We ran HSE06 on antifluorite Mg2Ge and found that its calculated direct gap Eg^dir is 1.79 eV and its calculated band gap with SOC is 0.44 eV. Measurements on it find a smallest direct gap of 1.64 eV and a band gap of 0.57 eV. When rock-salt NaF is calculated with HSE06, the calculated direct gap Eg^dir is 8.64 eV. As measured, it has a band gap of 11.6 eV (NaCl structure). When tetragonal Cs5AgO2Te (P4/mmm, #123) is calculated with HSE06, the calculated direct gap Eg^dir is 2.26 eV. We ran HSE06 on orthorhombic KLiBeH4 (Pnma, #62) and found that its calculated direct gap Eg^dir is 5.60 eV. When Be2PN3 (Cmc21) is calculated with HSE06, the calculated direct gap Eg^dir is 6.48 eV. When nordenskiöldine (CaSn(BO3)2) is calculated with HSE06, the calculated direct gap Eg^dir is 6.24 eV. We ran HSE06 on NaAsTe2 (C2) and found that its calculated direct gap Eg^dir is 1.28 eV and its calculated band gap with SOC is 0.82 eV. We ran HSE06 on tetragonal ZrP2Se6 (P42/m, #84) and found that its calculated direct gap Eg^dir is 1.93 eV. When CrVSe2Cl2 (Pmm2) is calculated with HSE06, the calculated direct gap Eg^dir is 0.89 eV. When stishovite (SiO2) (P42/mnm) is calculated with HSE06, the calculated direct gap Eg^dir is 7.66 eV. Experiment gives it an optical gap of 8.75 eV (single crystal, 290 K, optical absorption threshold). We ran HSE06 on rhombohedral TlBiSe2 (R-3m, #166) and found that its calculated direct gap Eg^dir is 0.50 eV. We ran HSE06 on monoclinic Ba3IrO6 (C2/m, #12) and found that its calculated direct gap Eg^dir is 2.05 eV.